DFT results

crystal & space group & experiment & functional & result \\
\hline
NaLiCaBr4 & Imma & - & r2SCAN+rVV10 & effective mass of electrons 0.77 m0 \\
barium cobalt copper nitride (Ba$_{2}$CoCuN) & P4/mmm & - & r²SCAN & largest sphere-integrated spin magnetic moment 1.37 μ_B \\
ScAu$_{8}$Ga$_{2}$ intermetallic & C2/m & - & r²SCAN & PDOS(E$_{F}$) of scandium 3d orbitals per eV per atom of Sc 0.42; PDOS(E$_{F}$) of gold 5d orbitals per eV per atom of Au 0.041; PDOS(E$_{F}$) of gallium 4s orbitals per eV per atom of Ga 0.059; PDOS(E$_{F}$) of gallium 4p orbitals per eV per atom of Ga 0.23 \\
Ba2 La1 O6 Sb1 & Fm-3m & - & r²SCAN & highest ν$_{NQR}$(O) 0.998 MHz \\
C1 O2 Sc3 & Immm & - & r²SCAN & EFG tensor eigenvalue V$_{zz}$ for C 0.43 ×10²¹ V/m²; EFG asymmetry (C) 0.83; EFG tensor eigenvalue V$_{zz}$ for O 0.54 ×10²¹ V/m²; EFG asymmetry (O) 0.72; modulus of the oxygen nuclear quadrupole coupling e²Qq/h 0.336 MHz; highest ν$_{NQR}$(O) 0.093 MHz \\
platinum aluminum silicide (Pt$_{2}$AlSi) & P4mm & - & r²SCAN & Re(ε) at 633 nm 4.7; imaginary part of the dielectric function at 633 nm 13 \\
C2 Hf4 Sb1 Si1 & P-6m2 & - & r²SCAN & electron occupation of the 5d subshell per hafnium atom 3.0; electron occupation of the 3p subshell per silicon atom 2.8; silicon 3p band centre (filled states only, Fermi level at zero) -2.91 eV; electron occupation of the 2p subshell per carbon atom 3.3; carbon 2p band centre (filled states only, Fermi level at zero) -3.77 eV; electron occupation of the 5s subshell per antimony atom 1.5 \\
Ca5Rh2Zn5 & C2/m & - & r²SCAN & average Bader charge of Ca 1.34 e; average Bader charge of Rh -1.47 e; average Bader charge of Zn -0.75 e \\
calcium indium nitride (Ca$_{2}$InN) & R-3m & - & r²SCAN & interband imaginary permittivity ε″ at 3 eV 2.9; interband imaginary permittivity ε″ at 5 eV 3.5 \\
Mg3InGa2 & P4/mmm & - & r²SCAN & average atomic basin volume of magnesium from Bader analysis 7.2 Å3; average atomic basin volume of indium from Bader analysis 34.5 Å3; average atomic basin volume of gallium from Bader analysis 31.8 Å3 \\
zinc telluride (ZnTe) & Pmmn & ZnTe (F-43m): volume = 28.08 Å³/atom (diffraction) & r2SCAN+rVV10 & volume per atom 30 Å3/atom \\
bismuth rhodium iridium oxide (BiRhIrO$_{6}$) & P4$_{2}$nm & - & r²SCAN & volume per atom 12 Å3/atom \\
C1 Hf1 Se1 Zr1 & P-6m2 & - & r²SCAN & ħω_p (intraband, unscreened) 3.01 eV; lowest bare plasma energy over all polarisations 2.28 eV; energy of the lowest-lying plasmon 19.99 eV; plasmonic quality factor −ε$_{1}$/ε$_{2}$ at 633 nm 0.16; percentage of solar radiation absorbed by an opaque slab 49 %; visible transmittance T$_{vis}$ at a film thickness of 10 nm 43 % \\
As1 O5 Ta1 & P4/n & - & r²SCAN & m$_{n}$* parallel to the (001) plane 0.50 m0; effective electron mass in the c direction 4.5 m0 \\
calcium lanthanum palladium boride (CaLaPd$_{8}$B$_{2}$) & P6/mmm & - & r²SCAN & hyperbolic window width 0.00 eV; ⟨ε$_{2}$^inter⟩ (800–2500 nm) 34 \\
As2 Cs1 Mg4 Sb1 & P4/mmm & - & r2SCAN+rVV10 & average atomic basin volume of cesium from Bader analysis 40.7 Å3; average atomic basin volume of magnesium from Bader analysis 7.3 Å3; average atomic basin volume of antimony from Bader analysis 54.4 Å3; average atomic basin volume of arsenic from Bader analysis 51.3 Å3 \\